Calculated properties

When the (001) surface of bcc Fe in Im3̄m (film thickness 14.2 Å) is calculated with DFT (r2SCAN), the density of states within about 0.2 eV of the Fermi level is 0.657 states/eV per atom, the spin polarisation near the Fermi level is -64.62 % and the largest spin moment on one atom is 3.145 μB.
When a sheet of Ta2MoReS8 in Cm (1 layer) is calculated with r²SCAN+rVV10, the density of states within about 0.2 eV of the Fermi level is 0.321 states/eV per atom.
We ran DFT (LDA) on the (110) surface of cubic LiAg₂Ge in Fm3̄m (film thickness 4.5 Å) and found that its density of states within about 0.2 eV of the Fermi level is 0.343 states/eV per atom.
We ran DFT (PBE) on a slab cut parallel to the (001) plane of ScSb (thickness t ≈ 12 Å) and found that its density of states within about 0.2 eV of the Fermi level is 0.181 states/eV per atom.
When a slab cut parallel to the (110) plane of FeCo (about 8 Å thick, with molybdenum in place of the outermost cobalt) is calculated with DFT (PBE), the density of states within about 0.2 eV of the Fermi level is 1.244 states/eV per atom, the spin polarisation near the Fermi level is -25.90 % and the largest spin moment on one atom is 2.435 μB.
When the (001) surface of cubic MoTe₂ in Pa3̄ (film thickness 13.5 Å) is calculated with DFT (PBE) (remark: doubtful: the cells may differ in a second way, such as a distortion that only some of them made, so their differences needn't come from the stated change), the density of states within about 0.2 eV of the Fermi level is 0.658 states/eV per atom.
We ran DFT (PBE) on the (110) surface of fcc Co (film thickness 6.2 Å) and found that its density of states within about 0.2 eV of the Fermi level is 1.233 states/eV per atom, its spin polarisation near the Fermi level is -75.53 % and its largest spin moment on one atom is 1.839 μB.
Experiment gives Ni2MnIn (Fm-3m) an ordered moment of 3.7 μB (for Mn, 15 K, XMCD). When L21 Ni₂MnIn is calculated with DFT (PBE), the density of states within about 0.2 eV of the Fermi level is 0.661 states/eV per atom, the mean Fermi velocity is 4.602 10⁵ m/s, the spin polarisation near the Fermi level is -33.07 % and the largest spin moment on one atom is 3.462 μB.
We ran DFT (PBEsol) on the (010) surface of orthorhombic CoWP in Pnma (film thickness 5.6 Å) and found that its density of states within about 0.2 eV of the Fermi level is 0.926 states/eV per atom.
When the (100) surface of orthorhombic TiPtSi₂ in Pmn2₁ (film thickness 4.0 Å) is calculated with DFT (r2SCAN), the density of states within about 0.2 eV of the Fermi level is 0.507 states/eV per atom.
When monoclinic Nb₂W₃Mo₂ in C2/m is calculated with DFT (PBE), the density of states within about 0.2 eV of the Fermi level is 0.458 states/eV per atom.
When a slab cut parallel to the (0001) plane of Ti (about 9 Å thick, with tantalum in place of the outermost titanium) is calculated with DFT (PBEsol), the density of states within about 0.2 eV of the Fermi level is 1.743 states/eV per atom.
We ran DFT (r2SCAN) on the (110) surface of LaB6 in Pm-3m (8.8 Å film) and found that its density of states within about 0.2 eV of the Fermi level is 0.290 states/eV per atom.
When the (100) surface of monoclinic Ru₂CuAl₆ in C2/m (film thickness 4.2 Å) is calculated with DFT (PBEsol), the density of states within about 0.2 eV of the Fermi level is 0.516 states/eV per atom.
In the lab, CrTe (P63/mmc) shows an ordered moment of 2.45 μB (NiAs type, for Cr). We ran DFT (PBE) on NiAs-type CrTe in P63/mmc and found that its density of states within about 0.2 eV of the Fermi level is 0.534 states/eV per atom, its mean Fermi velocity is 3.769 10⁵ m/s, its spin polarisation near the Fermi level is 45.94 % and its largest spin moment on one atom is 3.632 μB.
When orthorhombic TiIrO₄ in Cmmm is calculated with RPBE, the density of states within about 0.2 eV of the Fermi level is 0.366 states/eV per atom.
We ran DFT (PBE) on epsilon-Ti₂N and found that its density of states within about 0.2 eV of the Fermi level is 0.501 states/eV per atom.
When a sheet of NbSSe in P-3m1 (1 layer) is calculated with PBE+D3(BJ), the density of states within about 0.2 eV of the Fermi level is 0.905 states/eV per atom.
When rhombohedral LaY in R3̄m is calculated with DFT (PBE), the density of states within about 0.2 eV of the Fermi level is 1.284 states/eV per atom.
We ran DFT (LDA) on the (010) surface of orthorhombic ordered NiGe₀.₅Si₀.₅ in Pmn2₁ (film thickness 10.8 Å) and found that its density of states within about 0.2 eV of the Fermi level is 0.459 states/eV per atom.
We ran DFT (LDA) on beta-ZrSi in Cmcm and found that its density of states within about 0.2 eV of the Fermi level is 0.284 states/eV per atom.
We ran DFT (PBEsol) on the (101) surface of L10 NiFe in P4/mmm (film thickness 10.1 Å) and found that its density of states within about 0.2 eV of the Fermi level is 0.883 states/eV per atom, its spin polarisation near the Fermi level is -56.31 % and its largest spin moment on one atom is 2.728 μB.
We ran DFT (LDA) on the (101̄0) surface of rhombohedral TiVC₂ in R3̄m (film thickness 4.3 Å) and found that its density of states within about 0.2 eV of the Fermi level is 0.617 states/eV per atom.
When the (11-20) surface of YGa2 in P6/mmm (8.5 Å film) is calculated with DFT (r2SCAN), the density of states within about 0.2 eV of the Fermi level is 0.645 states/eV per atom.
We ran r²SCAN+rVV10 on a 2D form of trigonal FeI₂ in P3̄m1 (2-layer slab) (remark: not the ground state) and found that its density of states within about 0.2 eV of the Fermi level is 0.887 states/eV per atom, its spin polarisation near the Fermi level is -100 % and its largest spin moment on one atom is 3.505 μB.
When the (112̄0) surface of hexagonal RbLi₄La in P6/mmm (film thickness 7.8 Å) is calculated with revPBE (remark: doubtful), the density of states within about 0.2 eV of the Fermi level is 0.717 states/eV per atom.
We ran DFT (PBEsol) on the (010) surface of orthorhombic PdNiSi₂ in Pmn2₁ (film thickness 16.1 Å) and found that its density of states within about 0.2 eV of the Fermi level is 0.396 states/eV per atom.
When the (112̄0) surface of trigonal PdNiSeTe in P3m1 (film thickness 5.9 Å) is calculated with DFT (LDA), the density of states within about 0.2 eV of the Fermi level is 0.595 states/eV per atom.
When the (112̄0) surface of hexagonal W₂CSi in P6̄m2 (film thickness 7.4 Å) is calculated with DFT (PBEsol), the density of states within about 0.2 eV of the Fermi level is 0.481 states/eV per atom.
We ran DFT (PBE) on NiAl in P6/mmm and found that its density of states within about 0.2 eV of the Fermi level is 0.371 states/eV per atom.
We ran LDA (VWN) on the (111) surface of Cu in Fm-3m (12.4 Å film) and found that its density of states within about 0.2 eV of the Fermi level is 0.311 states/eV per atom.
We ran DFT (LDA) on the (101) surface of tetragonal Zr₂Rh in I4/mcm (film thickness 10.5 Å) and found that its density of states within about 0.2 eV of the Fermi level is 1.298 states/eV per atom.